MoN2F4 [P-1]
functional: optB88-vdW
maximum spin magnetic moment on a single atom: 1.751 μB

cubic AlCoMn2 [F-43m, #216]
functional: GGA-PBEsol
remark: doubtful
maximum spin magnetic moment on a single atom: 2.400 μB

M'-type gadolinium orthotantalate, +4.5% shear strain between [010] and [100]
functional: PBEsol+SOC
maximum spin magnetic moment on a single atom: 6.742 μB
maximum on-site orbital magnetic moment (absolute value): 0.015 μB

monoclinic BrFNi [P21/m, #11]
functional: HSE
maximum spin magnetic moment on a single atom: 1.708 μB

monoclinic CuF4Mg [P21/c, #14]
functional: GGA-PBEsol
maximum spin magnetic moment on a single atom: 0.736 μB

monoclinic CrNbO6Sr2 [C2/m, #12], +3% uniaxial strain along [010]
functional: WC
remark: not the ground state
maximum spin magnetic moment on a single atom: 2.637 μB

orthorhombic AsF6O2Pt [Cmmm, #65]
functional: PBEsol+SOC
maximum spin magnetic moment on a single atom: 0.330 μB
maximum on-site orbital magnetic moment (absolute value): 0.325 μB

CaMnCr4Se8 [F-43m]
functional: DFT-LDA
maximum spin magnetic moment on a single atom: 4.650 μB

orthorhombic CaCoOS [Cmc21, #36]
functional: vdW-DF-cx
maximum spin magnetic moment on a single atom: 2.088 μB
experiment: CaCoOS (P63mc): ordered moment 2.72 μB (for Co, 8 K, neutron powder diffraction)

trigonal F6InSbV [P3, #143], -1% biaxial strain in the (0001) plane
functional: LDA+U
maximum spin magnetic moment on a single atom: 2.614 μB

rhombohedral Ba2FeLi [R3m, #160]
functional: r²SCAN
remark: not the ground state
maximum spin magnetic moment on a single atom: 3.188 μB

trigonal F6MoSr [P312, #149], +1.6% biaxial strain in the (11-20) plane
functional: r²SCAN
maximum spin magnetic moment on a single atom: 1.266 μB

orthorhombic CaMn2O5 [Pmmn, #59]
functional: SOGGA
maximum spin magnetic moment on a single atom: 2.496 μB

monoclinic BeMn3Se4 [Cm, #8]
functional: DFT-LDA
maximum spin magnetic moment on a single atom: 3.860 μB

orthorhombic manganese(II) telluride (MnTe) [Cmc21, #36], +2.4% biaxial strain in the (100) plane
functional: optB88-vdW+U+SOC
maximum spin magnetic moment on a single atom: 4.501 μB
maximum on-site orbital magnetic moment (absolute value): 0.017 μB
experiment: unstrained MnTe (NiAs type, P63/mmc): ordered moment 5 μB (for Mn)

CuNiGe3O8 [Cm], -0.75% biaxial strain in the (100) plane
functional: BEEF-vdW
remark: doubtful: the cell isn't fully relaxed
maximum spin magnetic moment on a single atom: 1.602 μB
strain energy per atom: 2.503 meV atom⁻¹
mean in-plane stress σ_∥ (positive = tensile): -2.716 GPa

LiCo2GaS4 [I-42m]
functional: r²SCAN
maximum spin magnetic moment on a single atom: 2.312 μB

cubic CrF6Y [Fm-3m, #225]
functional: HSE
maximum spin magnetic moment on a single atom: 2.853 μB

monoclinic NiO16V4Zn5 [C2/m, #12]
functional: LDA+U
maximum spin magnetic moment on a single atom: 1.692 μB

stannite-type copper cobalt tin selenide
functional: r²SCAN
maximum spin magnetic moment on a single atom: 2.109 μB

triclinic manganese(II) orthovanadate (Mn3V2O8) [P-1, #2], on the lattice of Zn3V2O8
functional: PBE0
maximum spin magnetic moment on a single atom: 4.503 μB
experiment: unstrained Mn3V2O8 (Cmce): ordered moment 3.9 μB (for Mn, 3.04 K, neutron powder diffraction)

trigonal CoO2Se2Sr2Zn [P3m1, #156], -1.5% uniaxial strain along [11-20], other dimensions held
functional: r²SCAN
remark: not the ground state
maximum spin magnetic moment on a single atom: 2.331 μB
strain energy per atom: 1.685 meV atom⁻¹
applied uniaxial stress (σ > 0 for tension): -1.784 GPa

rhombohedral F6SrV [R-3m, #166]
functional: PBEsol+SOC
maximum spin magnetic moment on a single atom: 0.941 μB
maximum on-site orbital magnetic moment (absolute value): 0.168 μB

rhombohedral F6NiPt [R-3, #148], +1.5% biaxial strain in the (10-10) plane, other dimensions held
functional: GGA-PBEsol
maximum spin magnetic moment on a single atom: 1.611 μB
strain energy per atom: 2.141 meV atom⁻¹
mean in-plane stress σ_∥ (positive = tensile): 1.853 GPa